Simulation summary

## Rb₂PbCd₂Se₄ [C2/m]
rSCAN results
remark: doubtful: it includes the strain energy of another functional's geometry
formation energy: -0.96 eV per atom

## ordered Sc₀.₂Al₀.₈N [I4̄m2], neutral Al interstitial, 50-atom simulation cell
DD-r2SCANH results
calculated width of the largest electronic gap close to EF: 1.762 eV
calculated E_LUMO − E_HOMO: 1.502 eV
cell spin magnetic moment: 1 μB
maximum atom-resolved spin moment: 0.235 μB
experiment: Sc0.2Al0.8N (wurtzite, P63mc): band gap = 5.4 eV (film, optical absorption)

## orthorhombic perovskite KNbO₃
PBEsol results
remark: doubtful
hole eff. mass (directional harmonic avg.): 1.590 m0

## Ni₉Ga₃B₂C [P3̄m1]
HSE06 results
N(E) within ~0.4 eV of EF: 0.348 states/eV per atom

## Au₂InSn₃ [P6̄m2], Sb replacing Sn (site 4 of 4), 1-in-18 replacement
rMS-RPBEl results
remark: doubtful: it includes the strain energy of another functional's geometry
ΔE_sub: 0.20 eV

## chalcopyrite AgGaSe₂, Ti replacing Ga, 1-in-8 replacement
LDA results
cell spin magnetic moment: 0.926 μB
maximum atom-resolved spin moment: 0.897 μB

## Ba₂In₂O₅ [Pmm2], Cd replacing In (6-fold site), x_Cd = 12.5%
TASK results
remark: doubtful: the moment doesn't fit the electron count, so bands are partly filled on this k-mesh
calculated width of the largest electronic gap close to EF: 1.371 eV
calculated E_LUMO − E_HOMO: 0.000 eV
experiment: Ba2In2O5 (Ima2): optical gap = 2.94 eV (at an unstated temperature, by diffuse reflectance spectroscopy, on a polycrystal)

## ordered In₀.₈Ga₀.₂N [Imm2], (100) slab, d_slab = 3.4 Å
HSE06 results
calculated bandgap: 2.12 eV
experiment: In0.8Ga0.2N (alloy, P63mc): band gap = 0.98 eV (film, 10 K, photoluminescence)

## CaPtSi [P2₁3]
SevenNet-l3i5 (machine-learned potential) results
volume per atom: 21.7 Å³/atom

## KRbMnF₅ [Pmmm]
r2SCAN results
remark: doubtful
electron effective mass m*: 3.67 m0

## BaZnCl₄ [Pbcn], (001) slab, d_slab = 10.2 Å
vdW-DF2 results
IP: 8.09 eV

## ordered Sn₀.₂₅Si₀.₂₅Ge₀.₅ [P4̄m2], B replacing Si (site 2 of 2), 1-in-6 replacement
PBEsol results
ΔE_sub: 1.04 eV

## B2 RhIn, Al replacing In, 1-in-16 replacement
r2SCAN results
cell parameter a: 3.197 Å
doped-site bond distance d_avg, averaged over the 8 nearest neighbours: 2.691 Å
change in cell volume per atom: -1.129 %

## Sc₃Fe₄Ge₂Si₂ [Immm]
PBEsol results
remark: not the ground state
N(E) within ~0.4 eV of EF: 0.904 states/eV per atom
electron spin polarization in an energy window around EF: -36.21 %
maximum atom-resolved spin moment: 1.549 μB

## Ir₃Cu₄Al₃ [P2/m], (100) slab, d_slab = 11.3 Å
vdW-DF-C09 results
remark: doubtful: it includes the strain energy of another functional's geometry
surface energy per unit area: 2.31 J m⁻²

## MgTl₂SiSe₄ [I4̄2m]
PBEsol results
bulk modulus B: 31 GPa

## V₂Mo [Fd3̄m], neutral vanadium on the Mo site, 24-atom simulation cell
LDA results
N(E) within ~0.4 eV of EF: 0.823 states/eV per atom

## Te [P212121], Bi substituting for Te (site 2 of 4), 1 in 32
optPBE-vdW results
calculated width of the largest electronic gap close to EF: 0.514 eV
calculated E_LUMO − E_HOMO: 0.000 eV
experiment: undoped Te (P3121): band gap = 0.33 eV (0 K, direct)

## kullerudite (NiSe₂), Co replacing Ni, 1-in-8 replacement
SevenNet-l3i5 (machine-learned potential) results
ΔE_sub: -0.16 eV

## Cs₂AuH₅ [I4mm], (100) slab, d_slab = 6.2 Å
HSE06 results
IP: 3.61 eV

## Zr4Sn2CN [P-3m1], neutral Zr vacancy (next to 3 N), 32-atom cell, from the pure elements
PBEsol results
remark: doubtful
energy of formation: 2.96 eV

## Fe3NiN [Pm-3m]
PBEsol results
cell parameter a: 3.700 Å
experiment: a = 3.79 Å (cubic antiperovskite)

## VSn₂PtS₈ [Cm]
rVV10 results
N(E) within ~0.4 eV of EF: 0.297 states/eV per atom
electron spin polarization in an energy window around EF: 70.44 %
maximum atom-resolved spin moment: 1.028 μB

## SrIrBN [P4/nmm], (100) slab, d_slab = 5.6 Å
optB88-vdW results
vacuum work function: 3.29 eV